First-principles data

PET-OMat-S (machine-learned potential) run on B4N3Sb [Cm, #8] finished: mean atomic volume = 11 Å³/atom
r2SCAN+D3(BJ) run on B2NP [Amm2, #38] finished: mean atomic volume = 13 Å³/atom
RPBE run on chalcopyrite CuInSe2 [I-42d] finished: mean atomic volume = 27 Å³/atom [experiment: volume 24.29 Å³/atom (diffraction)]
PBEsol run on CdHfSi2O7 [C2, #5], -0.8% biaxial strain in the (100) plane finished: mean atomic volume = 12 Å³/atom
PBEsol run on ZnPt [Pm-3m, #221] finished: mean atomic volume = 14 Å³/atom [experiment: ZnPt (P4/mmm): volume 14.40 Å³/atom (diffraction)]
r²SCAN run on FeCoPt2 [Fm-3m, #225] (remark: not the ground state) finished: mean atomic volume = 14 Å³/atom
r2SCAN+D3(BJ) run on LiSr3SbO6 [R-3c, #167] finished: mean atomic volume = 14 Å³/atom
PBE run on TiNb2TaC4 [P2/m, #10], +1.2% biaxial strain in the (100) plane finished: mean atomic volume = 11 Å³/atom
EAM (force field) run on W4Mo3 [Fmm2, #42], +2% uniaxial strain along [010] finished: mean atomic volume = 16 Å³/atom
GFN1-xTB (tight binding) run on ordered In0.75Ga0.25N [P3m1, #156], +1% biaxial strain in the (0001) plane finished: mean atomic volume = 16 Å³/atom
PBE run on tetragonal perovskite barium titanate, +1.2% uniaxial strain along [001] finished: mean atomic volume = 14 Å³/atom [experiment: unstrained BaTiO3 (P4mm): volume 12.86 Å³/atom (diffraction)]
PET-MAD-S 1.6 (machine-learned potential) run on CsCl-type MgSc, +1% uniaxial strain along [110] finished: mean atomic volume = 23 Å³/atom
SevenNet-0 (machine-learned potential) run on L12 TiPt3 [Pm-3m, #221] finished: mean atomic volume = 15 Å³/atom [experiment: volume 14.80 Å³/atom (diffraction)]
PET-OMat-S (machine-learned potential) run on MoNb5CN5 [P3m1, #156], at 8 GPa finished: mean atomic volume = 11 Å³/atom
SevenNet-l3i5 (machine-learned potential) run on Ti3Nb3Al2C4 [P-3m1, #164], -1.5% biaxial strain in the (10-10) plane finished: mean atomic volume = 13 Å³/atom
LDA run on copper gallium sulfide [R-3m, #166], -3% biaxial strain in the (0001) plane finished: mean atomic volume = 15 Å³/atom [experiment: unstrained CuGaS2 (I-42d): volume 18.72 Å³/atom (diffraction)]
MACE-MPA-0 (machine-learned potential) run on PtRhCo2 [R-3m, #166] finished: mean atomic volume = 13 Å³/atom
LDA run on wurtzite aluminum antimonide [P63mc, #186] finished: mean atomic volume = 28 Å³/atom [experiment: AlSb (F-43m): volume 28.86 Å³/atom (diffraction)]
PBE run on NaO [P-62m], -0.8% biaxial strain in the (11-20) plane finished: mean atomic volume = 13 Å³/atom [experiment: unstrained NaO (P-62m): volume 12.48 Å³/atom (diffraction)]
PBE+D3(BJ) run on WMoS2Te2 [P3m1, #156], +4.5% biaxial strain in the (0001) plane finished: mean atomic volume = 22 Å³/atom
revPBE run on B1 rubidium fluoride finished: mean atomic volume = 26 Å³/atom [experiment: volume 22.43 Å³/atom (diffraction)]
PBEsol run on MgSnSSe [R3m] finished: mean atomic volume = 22 Å³/atom
PET-MAD-S 1.6 (machine-learned potential) run on CoRuSi2 [P4mm, #99], at 6 GPa finished: mean atomic volume = 12 Å³/atom
r²SCAN run on ordered W0.875Mo0.125 [C2/m, #12], -1.2% biaxial strain in the (001) plane finished: mean atomic volume = 16 Å³/atom
MACE-MPA-0 (machine-learned potential) run on ordered Hf0.4Ti0.6N [R-3m, #166], -1.5% uniaxial strain along [0001] finished: mean atomic volume = 10 Å³/atom
PBE+U run on Li2Cu4FeO4 [P42/nmc, #137] finished: mean atomic volume = 11 Å³/atom
r2SCAN+SOC run on ZrTa2C3 [P-3m1, #164] finished: mean atomic volume = 12 Å³/atom
LAK run on potassium niobate [Pm-3m, #221] finished: mean atomic volume = 13 Å³/atom [experiment: KNbO3 (P4mm): volume 12.98 Å³/atom (diffraction)]
PBE+D3(BJ) run on MgZnNI [R3m, #160], at 16 GPa finished: mean atomic volume = 14 Å³/atom
PBEsol run on melilite-type Ba2CoSi2O7, no spin finished: mean atomic volume = 15 Å³/atom [experiment: Ba2CoSi2O7 (P-421m): volume 14.85 Å³/atom (293 K, diffraction)]
PBE run on K2CuAs [Cmcm, #63], -0.75% biaxial strain in the (001) plane finished: mean atomic volume = 29 Å³/atom
AM05 run on ordered AlP0.25As0.75 [P-4m2, #115] finished: mean atomic volume = 22 Å³/atom